First-principles data

compound & space group & system & method & remark & result & experiment \\
\hline
lanthanum copper oxysulfide (LaCuOS) & P4/nmm, #129 & +2% (001) biaxial strain & DFT (PBEsol) & - & volume 16.5 Å³/atom & unstrained LaCuOS (P4/nmm): volume = 17.00 Å³/atom (diffraction) \\
Y2GeMoS8 & I-4m2 & -3% biaxial strain in the (001) plane & DFT (PBEsol) & - & lattice constant a 8.636 Å; lattice constant c 7.480 Å; density 3.588 g/cm³; mean distance to the nearest neighbour 2.275 Å; shortest distance from Mo to its first shell of neighbours 2.163 Å; longest distance from Mo to its first shell of neighbours 2.163 Å & - \\
AlTlSSe & R3m, #160 & - & DFT (PBEsol) & - & energy of formation -0.74 eV/atom & - \\
Zr$_{2}$CN & P4/mmm, #123 & - & r2SCAN meta-GGA & - & lowest optical phonon at the zone centre (negative if imaginary) 212.7 cm⁻¹ & - \\
ordered Mg$_{0.5}$Zn$_{0.5}$O & Pmn2$_{1}$, #31 & uniaxially strained by -2.4% along [001], zero transverse strain & HSE06 hybrid DFT & - & calculated band gap 3.44 eV & Mg0.5Zn0.5O (alloy, P63mc): band gap = 4.5 eV (film) \\
Bi$_{5}$SbSe$_{4}$Te$_{5}$ & Cm, #8 & -1.2% (001) biaxial strain & PBE+D3(BJ) & doubtful: the gap is so narrow that the bands may be inverted & hole mass (harmonic mean over directions) 0.192 m_e & - \\
Rh$_{3}$Ti & Pm$\bar{3}$m, #221 & - & DFT (PBE) & doubtful: it includes the strain energy of another functional's geometry & energy of formation -0.61 eV/atom & - \\
L12 Pd$_{3}$Ti & - & - & DFT (PBEsol) & - & lattice constant a 3.866 Å; density 10.55 g/cm³; mean distance to the nearest neighbour 2.734 Å & a = 3.82 Å (diffraction) \\
SnPbSSe & R3m, #160 & - & PET-MAD-S 1.6 (machine-learned potential) & doubtful: it includes the strain energy of another functional's geometry & energy of formation -0.40 eV/atom & - \\
zinc-blende MgSe & F-43m & - & PET-OMat-S (machine-learned potential) & - & bulk modulus 45 GPa & MgSe (Fm-3m): bulk modulus = 62.8 GPa (powder, energy-dispersive X-ray diffraction under pressure) \\
Mo$_{3}$NbC$_{2}$N$_{2}$ & Pm, #6 & - & r2SCAN meta-GGA & - & density of states within about 0.2 eV of the Fermi level 0.250 states/eV per atom & - \\
C$_{3}$GeSi$_{6}$ & R3m, #160 & - & DFT (PBEsol) & - & density of states within about 0.2 eV of the Fermi level 0.178 states/eV per atom & - \\